At the hybrid DFT (HSE06) level, ordered GaP0.8Sb0.2 [I-4m2, no. 119] (on the lattice of Ga5As4Sb) shows a calculated band gap of 0.96 eV.
At the r2SCAN+D3(BJ)-ATM level, ordered Mg0.6Zn0.4O [C2/m, no. 12] shows an energy of formation of -2.44 eV/atom.
According to DFT-LDA, SbSO [I4/mmm, no. 139] (+2% uniaxial strain along [110], other dimensions held) has a density of states within about 0.2 eV of the Fermi level of 0.125 states/eV per atom.
According to DFT (r2SCAN), MgHfPd2 [Fm-3m, no. 225] (+2% biaxial strain in the (111) plane) has a volume of 17.4 Å³/atom.
At the DFT (PBEsol) level, MgZrF6 (magnesium hexafluorozirconate) [C2/m, no. 12] shows a volume of 15.9 Å³/atom.
According to DFT (r2SCAN), LiCdPTe4 [I-4, no. 82] has a static permittivity of 10.1.
According to DFT (r2SCAN), B4PAs2Sb [R3m, no. 160] (+1% biaxial strain in the (11-20) plane, other dimensions held) has an energy relative to the unstrained cell of 3.142 meV/atom and a mean in-plane stress, positive in tension of 3.455 GPa.
Measurements on SiC (P63mc) find a volume of 10.34 Å³/atom (diffraction). At the GFN1-xTB (tight binding) level, wurtzite silicon carbide (started as wurtzite) shows a volume of 11.3 Å³/atom.
At the rVV10+SOC level, MnPd2In [Fm-3m, no. 225] (at 10 GPa) shows a calculated band gap of 0.00 eV.
At the DFT (r2SCAN) level, Ag2SCl6 [C2/m, no. 12] shows a mean electron mass of 0.83 m_e.
According to DFT (PBEsol), ordered Cs0.75Rb0.25AsH [P1, no. 1] (remark: doubtful: it relaxed to a cell whose proportions differ from the given one's by over 8%) has a static permittivity of 8.5.
At the HISS level, fluorite-type nickel disilicide (+6.75% shear strain between [110] and [001]) (remark: without LO-TO splitting) shows a top optical phonon of 373 cm-1.
At the DFT (PBEsol) level, Na2OsZnC6N6 [Fm-3m, no. 225] shows a calculated band gap of 2.60 eV.
At the DFT (PBEsol) level, MoRu2Ni [P4/mmm, no. 123] shows an elastic Debye temperature of 526.7 K.
According to DFT (r2SCAN), CsK2I3 [P-3m1, no. 164] (on the lattice of RbK2I3) has a lowest optical phonon at the zone centre (negative if imaginary) of 43.28 cm⁻¹, a mean electronic relative permittivity of 2.789, a long-wavelength refractive index (mean over directions) of 1.670 and a birefringence (extraordinary less ordinary index) of 0.008.
At the PET-OMat-S (machine-learned potential) level, LaCu2Ga3 [P6/mmm, no. 191] shows an elastic constant C44 of 55.31 GPa, a Poisson's ratio (Hill average) of 0.250, a longitudinal speed of sound in a polycrystal of 4.468 km/s, a transverse speed of sound in a polycrystal of 2.580 km/s and an elastic Debye temperature of 327.3 K.
According to hybrid DFT (HSE06), NiCu4In [P6/mmm, no. 191] has a calculated band gap of 0.00 eV.
At the DFT (PBEsol) level, Ti2ZnIn [P4/mmm] shows a volume of 16.6 Å³/atom.
According to hybrid DFT (HSE06), FeRu3Ga12 [Amm2, no. 38] has an energy of formation of -0.37 eV/atom.
According to rVV10, YInS3 [Cmc21, no. 36] (on the lattice of ScInS3) (remark: without LO-TO splitting) has a top optical phonon of 372 cm-1.
According to SevenNet-l3i5+D3(BJ) (machine-learned potential), Be3Hg2ZnSe6 [P3m1, no. 156] has an energy of formation of -0.45 eV/atom.
At the optB88-vdW level, GaBNAs [Amm2, no. 38] shows a hole mass (harmonic mean over directions) of 0.290 m_e.
According to DFT (PBEsol), BaSrTiS4 [P21/m] has a volume of 26.0 Å³/atom.
At the DFT (PBEsol) level, TiV2Rh9 [P-3m1, no. 164] shows a density of states within about 0.4 eV of the Fermi level of 0.704 states/eV per atom, a shear modulus (Hill average) of 167.2 GPa, a Young's modulus (Hill average) of 418.1 GPa, a highest zone-centre vibration of the computed cell of 278.7 cm⁻¹, an energy of mixing from TiRh3 and VRh3 in the Pm-3m structure of -9.088 meV/atom and a Poisson's ratio (Hill average) of 0.250.